DFT results

Calculations on sodium tetrafluoroantimonate(III) (NaSbF<sub>4</sub>) [R-3m] with LDA yield a formation energy from the elements of -2.63 eV atom⁻¹.
With PBE, we obtain for KLaTi<sub>2</sub>O<sub>6</sub> [P4/mmm] (same cell size and shape as KLaHf<sub>2</sub>O<sub>6</sub>) a calculated direct band gap of 1.807 eV.
With PBEsol, we obtain for Si3C2Ge [I-4m2] (-3% biaxial strain in the (001) plane) an out-of-plane strain ε<sub>⊥</sub> for the (001) orientation of 2.566 %.
Calculations on Al<sub>5</sub>P<sub>3</sub>As<sub>2</sub> [Cm] with PBE+D3(BJ) yield a directional harmonic mean hole mass ⟨1/m<sub>h</sub>*⟩⁻¹ of 0.311 m_0.
Experimentally, unstrained MgW (P2/c) has a volume of 32.58 Å³/atom (diffraction). Calculations on MgW [Cmmm] (-3% biaxial strain parallel to (010)) with PBE yield a volume of 16.3 A^3/atom.
Calculations on LaFeSi [I41md] with PBE yield a total magnetic moment per atom of 0.54 μB/atom.
Measurements on Co (Fm-3m) find a saturation moment per atom of 1.753 μB (fcc, 0 K). With PW91, we obtain for Co [Fm-3m] a total magnetic moment per atom of 1.66 μB/atom.
Calculations on FeI3O9 [P63] (+2.4% uniaxial strain along [0001]) with PBE (remark: not the ground state) yield a volume of 15.9 A^3/atom.